Calculated properties

CsCl-type AlNi, (110)-oriented surface, 12.3 Å film / PW91 (remark: doubtful: it includes the strain energy of another functional's geometry) / surface energy: 1.54 J/m2
zirconium boride (ZrB12) (Fm-3m, no. 225), (001)-oriented surface, 3.7 Å film / DFT-PBE (remark: doubtful: it includes the strain energy of another functional's geometry) / surface energy: 3.66 J/m2
β-BFe (Pnma, no. 62), (001)-oriented surface, 5.9 Å film / DFT-PBEsol / work function: 4.81 eV [lab value: BFe (Pnma): work function = 3.6 eV]
hafnium zirconium nitride (HfZrN2) (P4/mmm, no. 123), (110)-oriented surface, 4.5 Å film / DFT-PBEsol / work function: 2.83 eV
V2TaMoC4 (C2/m), (010) surface, 4.5 Å film / vdW-DF-cx / density of states within about 0.2 eV of the Fermi level: 0.682 states/eV per atom
Pb2SSe (R-3m) / DFT-PBEsol / volume: 26.9 Å³/atom
CrB-type CaSi / PBE+D3(BJ) / volume: 23.2 Å³/atom [lab value: volume = 24.22 Å³/atom (diffraction)]
tantalum vanadium carbide (Ta2VC3) (Immm, no. 71), (001)-oriented surface, 4.7 Å film / PET-OMat-S (machine-learned potential) / surface energy: 3.09 J/m2